Within DFT-LDA, B2 TiRu ((110)-plane biaxial strain: +2%) is found to have a density of states within about 0.2 eV of the Fermi energy of 0.267 states/eV per atom, an average vF of 7.048 10⁵ m/s, a direction-averaged ωp of 4.904 eV and a mean ρ0 × λ over crystal directions of 14.51 10⁻¹⁶ Ω m².

Within DFT (PBEsol), NbCu₂Ir in P4/mmm is found to have a Debye temperature from elastic constants of 288.5 K.

HfNiGe in F4̄3m was studied in r2SCAN meta-GGA, where its E_f equals -0.81 eV/atom.

Within PET-OMAD-S (machine-learned potential), HfCo₂Si₂ in I4/mmm is found to have a bulk elastic modulus of 189 GPa.

ZrVB₂ in P4/mmm (lattice fixed to that of ZrVC₂) was studied in DFT (PBEsol), where its density of states within about 0.2 eV of the Fermi energy equals 0.338 states/eV per atom, its average vF equals 6.666 10⁵ m/s, its direction-averaged ωp equals 6.237 eV, its ab-plane unscreened plasma frequency equals 6.134 eV, its c-axis unscreened plasma energy equals 6.439 eV and its mean ρ0 × λ over crystal directions equals 8.869 10⁻¹⁶ Ω m².

Within DFT (PBEsol), Ga2ScInN4 in R-3m is found to have a lowest Γ-point phonon frequency excluding acoustic modes (imaginary reported as negative) of 100.3 cm^-1, a mean phonon thermal conductivity κph at a temperature of 300 K of 5.545 W/(m·K), a phonon thermal conductivity perpendicular to the c-axis at 300 K of 6.063 W/(m·K), a lattice thermal conductivity in the c direction at 300 K of 4.511 W/(m·K) and an orientation-averaged phonon thermal conductivity at 300 K for isotopically pure material of 5.563 W/(m·K).

Pb₂MgS₃ in P3̄m1 was studied in DFT-LDA, where its lowest Γ-point phonon frequency excluding acoustic modes (imaginary reported as negative) equals 51.56 cm^-1.

B1 PbS (3 GPa) was studied in PET-OMAD-S (machine-learned potential), where its atomic volume equals 24.5 A^3/atom. In the lab, PbS (Fm-3m) at ambient pressure shows a volume of 25.98 Å³/atom (200 K, diffraction).

Cu₃Al₂InO₆ in C2/m was studied in DFT (PBEsol), where its ρ equals 5.687 g cm⁻³, its nearest-neighbor distance averaged over all atoms equals 1.885 Å, its lattice constant a equals 5.195 Å, its unit-cell parameter b equals 9.007 Å, its unit cell dimension c equals 5.944 Å and its conventional unit cell angle β equals 107.0 °.

Within WC, fluorite CeO₂ ((001)-plane biaxial strain: +0.75%) is found to have a strain-induced change in total energy of 1.690 meV/atom and a ⟨σ∥⟩ (tension positive) of 2.932 GPa.

Within GLLB-SC, hexagonal K₃Sb (remark: doubtful) is found to have a hole effective mass (harmonic mean over directions) of 2.076 m_e.

Cu₃Ir in Pm3̄m was studied in DFT (PBEsol), where its atomic volume equals 12.0 A^3/atom.

Within DFT (PBEsol), NaLaS₂ in R3̄m (remark: without LO-TO splitting) is found to have a highest optical phonon frequency at Γ of 242 cm^-1.

AgCuS in Cmcm was studied in DFT (PBEsol) (remark: without LO-TO splitting), where its highest optical phonon frequency at Γ equals 313 cm^-1.

Cu in Fm-3m (at 1.5 GPa) was studied in TPSS, where its density of states within about 0.2 eV of the Fermi energy equals 0.292 states/eV per atom and its average vF equals 11.10 10⁵ m/s.

Within DFT (PBE), Au₂PdSn in P6̄m2 is found to have an E_f of 0.00 eV/atom.

HgZn2S3 in P3m1 was studied in GLLB-SC, where its calculated minimum direct energy gap equals 1.731 eV.

A15 Nb₃Ga was studied in r2SCAN meta-GGA, where its atomic volume equals 17.2 A^3/atom. Experimentally, Nb3Ga (Pm-3n) has a volume of 17.21 Å³/atom (diffraction).

Within DFT (PBE), PtCoNiAl₃ in P4mm is found to have an atomic volume of 12.8 A^3/atom.

antiperovskite Sc3InB in Pm-3m was studied in DFT (PBEsol), where its atomic volume equals 20.0 A^3/atom. Measurements on it find a volume of 18.96 Å³/atom (diffraction).

hcp Cd ((101̄0)-plane biaxial strain: -1.5%) was studied in r2SCAN meta-GGA (remark: doubtful), where its density of states within about 0.2 eV of the Fermi energy equals 0.215 states/eV per atom and its strain-induced change in total energy equals 3.150 meV/atom.

2H delafossite CuYO₂ was studied in HSE06 hybrid DFT, where its calculated minimum direct energy gap equals 4.292 eV.

α-LiAlO₂ was studied in DFT (PBEsol), where its atomic volume equals 8.0 A^3/atom. As measured, LiAlO2 (P41212) has a volume of 10.43 Å³/atom (345 K, diffraction).

Within DFT (PBEsol), w-AlN ((0001)-plane biaxial strain: +3%) is found to have a lattice constant a of 3.208 Å, a unit cell dimension c of 4.890 Å, a ρ of 3.123 g cm⁻³, a nearest-neighbor distance averaged over all atoms of 1.913 Å, a shortest bond length from Al to its first coordination sphere of 1.913 Å and a first-shell Al bond distance (max.) of 1.927 Å. As measured, unstrained AlN (2H, P63mc) has a = 3.114, c = 4.986 Å. As measured, unstrained AlN (P63mc) has a density of 3.255 g/cm³.

Within DFT (PBEsol), zinc-blende BAs is found to have a bulk elastic modulus of 141 GPa. As measured, it has a bulk modulus of 148 GPa (zinc blende).

Within DFT (PBEsol), zinc-blende AlP in F-43m is found to have an atomic volume of 20.5 A^3/atom.

Within DFT (PBEsol), Ruddlesden-Popper Sr₂TiO₄ (2 GPa) is found to have a lattice constant a of 3.861 Å, a unit cell dimension c of 12.46 Å, a ρ of 5.132 g cm⁻³, a nearest-neighbor distance averaged over all atoms of 2.090 Å, a shortest bond length from O to its first coordination sphere of 1.931 Å and a first-shell O bond distance (max.) of 1.982 Å. In experiments on Sr2TiO4 (I4/mmm) at ambient pressure, a = 3.885, c = 12.59 Å (powder diffraction) and the density is 4.7 g/cm³.

Within DFT-LDA, ZrMoC₂ in P6̄m2 (remark: doubtful: it includes the strain energy of another functional's geometry) is found to have an E_f of -0.50 eV/atom.

Within r2SCAN meta-GGA, RuMo in R-3m (on the lattice of RuNi) is found to have a resistivity–mean free path product in the basal plane of 3.389 10⁻¹⁶ Ω m² and a bulk resistivity × MFP, c direction of 5.094 10⁻¹⁶ Ω m².

CuAl in P4/mmm was studied in DFT (PBEsol), where its calculated band gap equals 0.00 eV. In the lab, CuAl (body-centered orthorhombic) shows a band gap of 0 eV (metallic, no gap).

RuNi in R3̄m was studied in rSCAN, where its atomic volume equals 12.2 A^3/atom.

rock-salt PbTe in Fm-3m was studied in HSE06 hybrid DFT, where its calculated band gap equals 1.08 eV. When PbTe (Fm-3m) is measured, the band gap is 0.31 eV (rock salt, 300 K).